Calculated properties

orthorhombic Pb₄Hf₂Sb₂O₁₃ (Imm2)
functional: HSE06
calculated least direct gap: 3.32 eV
calculated band gap with spin-orbit coupling: 2.32 eV
calculated least direct gap with spin-orbit coupling: 3.19 eV

Ru2SeS3 (P21)
functional: HSE06
calculated least direct gap: 1.79 eV
calculated band gap with spin-orbit coupling: 1.48 eV

tetragonal Li₂MnSnO₄ (I-4m2)
functional: r²SCAN+U
calculated least direct gap: 1.29 eV
calculated band gap with spin-orbit coupling: 1.15 eV

triclinic C₈H₈Br₂CdN₂S₂ (P-1)
functional: HSE06
calculated least direct gap: 3.83 eV
calculated band gap with spin-orbit coupling: 3.76 eV

C14H14Br4Hg2S2 (C2/c)
functional: r²SCAN+rVV10
calculated least direct gap: 2.99 eV
calculated band gap with spin-orbit coupling: 2.97 eV

tetragonal CoMnFeO₄ (P4₁22)
functional: HSE06
calculated least direct gap: 2.07 eV

triclinic Y₇Cu₃Te₁₂ (P1)
functional: r²SCAN+rVV10
calculated least direct gap: 1.32 eV
calculated band gap with spin-orbit coupling: 0.41 eV

tetragonal K₅CuPoO₂ (P4/mmm)
functional: r²SCAN+rVV10
calculated least direct gap: 1.27 eV
calculated band gap with spin-orbit coupling: 1.15 eV

monoclinic YMnO₃ (P2₁/c)
functional: HSE06
calculated least direct gap: 3.19 eV
experiment: YMnO3 (hexagonal, P63cm): optical gap = 1.28 eV (single crystal, 298 K, absorption edge)

orthorhombic Mg₂TiO₂(BO₃) (Pbam)
functional: r²SCAN+U
calculated least direct gap: 1.93 eV

rhombohedral CeBiSe₂F₂ (R-3m)
functional: HSE06
calculated least direct gap: 2.56 eV

monoclinic CuTaS₃ (P2₁/m)
functional: HSE06
calculated least direct gap: 0.99 eV
calculated band gap with spin-orbit coupling: 0.85 eV
calculated least direct gap with spin-orbit coupling: 0.99 eV
experiment: CuTaS3 (Pnma): optical gap = 1.0 eV (roughly, at an unstated temperature, by diffuse reflectance, on a powder), band gap = 1.24 eV (photoluminescence)

trigonal KPu₂Cl₆ (P-31m)
functional: HSE06
calculated least direct gap: 0.26 eV

triclinic CsRb₂WCl₈ (P-1)
functional: r²SCAN+U+rVV10
calculated least direct gap: 1.01 eV
calculated band gap with spin-orbit coupling: 0.98 eV

tetragonal CrSnMoO₆ (P4₂nm)
functional: HSE06
calculated least direct gap: 1.89 eV

triclinic C₆H₈N₁₀O₁₀ (P-1)
functional: HSE06
calculated least direct gap: 3.41 eV
calculated band gap with spin-orbit coupling: 3.40 eV

ZnScRhO4 (Imma)
functional: GW (G₀W₀@r²SCAN)
calculated least direct gap: 2.49 eV
quasiparticle weight at valence top: 0.74
quasiparticle weight at conduction bottom: 0.77
calculated band gap with spin-orbit coupling: 2.50 eV
calculated least direct gap with spin-orbit coupling: 2.50 eV

orthorhombic Rb₂TiO₃ (Cmce)
functional: HSE06
calculated least direct gap: 5.64 eV
calculated band gap with spin-orbit coupling: 5.62 eV

cubic ordered AlSb₀.₂₅As₀.₇₅ (P-43m)
functional: HSE06
calculated least direct gap: 1.36 eV
calculated band gap with spin-orbit coupling: 1.21 eV
calculated least direct gap with spin-orbit coupling: 1.21 eV

monoclinic ScP₃O₉ (Cc)
functional: r2SCAN
calculated least direct gap: 5.86 eV

tetragonal InSe (I4/mmm)
functional: HSE06
calculated least direct gap: 1.37 eV
calculated band gap with spin-orbit coupling: 0.13 eV
calculated least direct gap with spin-orbit coupling: 1.32 eV
experiment: InSe (hexagonal layered): smallest direct gap = 1.4 eV; InSe (γ, R3m): band gap = 1.25 eV (single crystal, 298 K, PL peak energy, exfoliated multilayer flake about 20 nm thick, photoluminescence)

monoclinic K(O₂)F₂ (C2/m)
functional: HSE06
calculated least direct gap: 2.34 eV

sinoite (Si₂ON₂)
functional: GW (G₀W₀@r²SCAN)
calculated least direct gap: 7.63 eV
quasiparticle weight at valence top: 0.81
quasiparticle weight at conduction bottom: 0.86

trigonal CsCdUBr₆ (P312)
functional: HSE06
calculated least direct gap: 2.19 eV